Simulation summary

- Mg2Zn2SiGeO8 (No. 8), external pressure of 12 GPa: PET-OMat-S+D3(BJ) (machine-learned potential) average volume per atom 10.1 A^3/atom
- AgAlS2 (R3m): r²SCAN average volume per atom 18.4 A^3/atom [experiment: AgAlS2 (P3m1): volume 18.14 Å³/atom (diffraction)]
- MgCd2HgTe4 (No. 156), ordering with P3m1 symmetry, 20% of pairs unlike: BEEF-vdW average volume per atom 36.9 A^3/atom
- SrPbSn2O6 (No. 132): r²SCAN average volume per atom 13.4 A^3/atom
- W2Ru5Ni (No. 38), (001)-plane biaxial strain: -2%: r²SCAN average volume per atom 13.3 A^3/atom
- Ag6SbPS6 (No. 146): PBEsol average volume per atom 20.8 A^3/atom
- ZrMnSb (No. 129): PBEsol average volume per atom 18.4 A^3/atom
- K3Mg2F7 (No. 139): r²SCAN average volume per atom 13.7 A^3/atom
- Cu3In2 (No. 70): SevenNet-l3i5 (machine-learned potential) average volume per atom 16.7 A^3/atom
- RuNiCu5Al (No. 25): MACE-MPA-0 (machine-learned potential) average volume per atom 12.3 A^3/atom
- Y2Ta2Rh3 (No. 166): PBEsol average volume per atom 20.2 A^3/atom
- MgV2S4 (No. 58): HSE06 average volume per atom 16.1 A^3/atom
- Hg2Mg2SSe3 (No. 156): HSE06 average volume per atom 27.0 A^3/atom
- RuAl2 (No. 70), (001)-plane biaxial strain: +2%: optB86b-vdW average volume per atom 14.3 A^3/atom
- PtTi4Al5 (No. 83): r²SCAN average volume per atom 15.8 A^3/atom
- La2IrO5 (I4/m): r²SCAN average volume per atom 14.8 A^3/atom